Simulation summary

4H-S2Sn by PBE+D3(BJ) -> lattice parameter along the a axis 3.666 Å, c 11.64 Å, crystallographic density D_x 4.481 g/cm³, average nearest-neighbor distance 2.582 Å, average interlayer spacing 5.821 Å; vs lab value: a = 3.647, c = 11.811 Å (4-layer polytype); S2Sn (α): density = 4.5 g/cm³
Pb2ZrTiO6 (Pm) by DFT (PBE) -> lattice parameter along the a axis 4.034 Å, cell length b 7.987 Å, c 4.450 Å
Ba4O10PtTi2 (Cmce, No. 64), K-on-Ba substitution (K_Ba) (9-fold site), 1 out of 8 by DFT (PBEsol) -> lattice parameter along the a axis 5.727 Å, cell length b 13.39 Å, c 13.02 Å, average nearest-neighbor distance at the 9-coordinate dopant site 2.896 Å, change in average atomic volume 0.458 %
Al2AsInP2 (P3m1, No. 156), Se-on-P substitution (Se_P) (next to 3 Al and 1 In), Se doping level: 12.5% by DFT (PBEsol) -> lattice parameter along the a axis 4.039 Å, c 9.824 Å, average nearest-neighbor distance at the 4-coordinate dopant site 2.624 Å, change in average atomic volume 1.231 %
HfO4W (Cmmm, No. 65) by DFT (PBE) -> lattice parameter along the a axis 6.820 Å, cell length b 6.997 Å, c 3.062 Å, crystallographic density D_x 9.690 g/cm³, average nearest-neighbor distance 2.045 Å, minimum distance between any two atoms 2.020 Å
elpasolite Cs2F6InNa, Ca-on-Na substitution (Ca_Na), 1 out of 4 by DFT (PBE) -> lattice parameter along the a axis 9.105 Å, average nearest-neighbor distance at the 6-coordinate dopant site 2.305 Å, change in average atomic volume 1.401 %
ordered W0.25Mo0.75S2 (Pmm2, No. 25), Re-on-Mo substitution (Re_Mo) (site 3 of 3), 1 out of 6 by PBE+D3(BJ) -> lattice parameter along the a axis 3.142 Å, cell length b 12.05 Å, c 5.443 Å, average nearest-neighbor distance at the 6-coordinate dopant site 2.397 Å, change in average atomic volume -0.873 %
InBr (Cmcm) by DFT (PBE) -> lattice parameter along the a axis 4.629 Å, cell length b 12.69 Å, c 4.664 Å; vs lab value: a = 4.46, b = 12.39, c = 4.73 Å (diffraction, on the paper's own axes)
PtSe2Te2Zr, nanosheet by DFT (PBE) -> lattice parameter along the a axis 3.878 Å, cell length b 6.457 Å, geometric thickness (center to center of the outermost atoms) 3.480 Å
wurtzite MgO (P63mc), Al substituting for Mg, 1 in 18 by DFT (PBEsol) -> lattice parameter along the a axis 3.290 Å, c 5.076 Å, average nearest-neighbor distance at the 4-coordinate dopant site 1.812 Å, change in average atomic volume 0.562 %
C5Ta2Ti2V (R-3m, No. 166), Pb-on-Ta substitution (Pb_Ta), Pb doping level: 25% by DFT (PBEsol) -> lattice parameter along the a axis 3.086 Å, c 38.67 Å, average nearest-neighbor distance at the 6-coordinate dopant site 2.602 Å, change in average atomic volume 5.227 %
4H-SZn by DFT (PBE) -> lattice parameter along the a axis 3.845 Å, c 12.58 Å, crystallographic density D_x 4.018 g/cm³, average nearest-neighbor distance 2.355 Å, minimum distance between any two atoms 2.355 Å; vs lab value: a = 3.82, c = 12.48 Å (4H); SZn (phase not stated): density = 4.05 g/cm³
MoS3SeTa (P3m1, No. 156), Sb-on-S substitution (Sb_S) (site 1 of 3), 1 out of 12 by r²SCAN+D3(BJ) -> lattice parameter along the a axis 3.261 Å, c 12.80 Å, average nearest-neighbor distance at the 3-coordinate dopant site 2.905 Å, change in average atomic volume 1.883 %
AsGa3P2 (I-4m2, No. 119) by DFT-LDA -> lattice parameter along the a axis 3.861 Å, c 16.37 Å, crystallographic density D_x 4.708 g/cm³, average nearest-neighbor distance 2.354 Å, minimum distance between any two atoms 2.344 Å
S2Te2TiW (P-6m2, No. 187), As-on-Te substitution (As_Te), 1 out of 8 by PBE+D3(BJ) -> lattice parameter along the a axis 3.230 Å, c 13.45 Å, average nearest-neighbor distance at the 3-coordinate dopant site 2.654 Å, change in average atomic volume -1.395 %
ullmannite-type PdSbTe, Co-on-Pd substitution (Co_Pd), 1 out of 8 by DFT (PBE) -> lattice parameter along the a axis 6.592 Å, average nearest-neighbor distance at the 6-coordinate dopant site 2.605 Å, change in average atomic volume -2.068 %